DFT results

formula & symmetry & experiment & theory & energy of formation [eV per atom] \\
\hline
Cu2In2SiS6 & Cc & - & HSE06 & -0.63 \\
AuTaO2F2 & #65 & - & r2SCAN & -2.36 \\
4H-InN & P63mc & InN (wurtzite, P63mc): formation enthalpy = -19.3 kJ/mol & r2SCAN & -0.09 \\
SiSe2 & Ibam & formation enthalpy = -180 kJ/mol (298 K, thermochemical tables) & r2SCAN & -0.52 \\
Ga8Ti8O27S & P1 & - & HSE06 & -2.50 \\
SrNbO3 & #2 & - & r2SCAN & -2.94 \\
CuInSe2 & #55 & CuInSe2 (I-42d): formation enthalpy = -200 kJ/mol & r²SCAN+rVV10 & -0.50 \\
Mo17TcS36 & Amm2 & - & r²SCAN+rVV10 & -0.96 \\
V2Mo15In2 & #123 & - & r2SCAN & 0.02 \\
Y2I2Cl & #12 & - & optB86b-vdW & -1.45 \\
NiPd5Zn2 & #47 & - & r2SCAN & -0.32 \\
Ni3CoO6 & #7 & - & r2SCAN & -1.14 \\
Na2TlInSeS3 & #160 & - & r2SCAN & -0.88 \\
ordered Ba2.5Sr3.5ScInIr2O12 & #3 & - & r2SCAN & -2.53 \\
KC6 & P63/mmc & - & r2SCAN & -0.04 \\
CaSc2O & P4/nmm & - & r2SCAN & -1.55 \\
Ba14Ag14Sb13N & #143 & - & HSEsol & -0.83 \\
VO2F & #15 & - & r²SCAN+U+rVV10 & -2.44 \\
La2BeGeO6 & #225 & - & HSEsol & -2.92 \\
Ba16Ga6O & #5 & - & r2SCAN & -0.48 \\
K3AsO3 & #198 & - & r²SCAN+rVV10 & -1.76 \\
Li7Sr8Mg2MnGa8Al14N31 & #1 & - & r2SCAN & -1.07 \\
Sr2MgSi2 & #127 & - & r2SCAN & -0.38 \\
ordered Mg0.2Zn0.8O & #82 & - & r²SCAN+rVV10 & -1.91 \\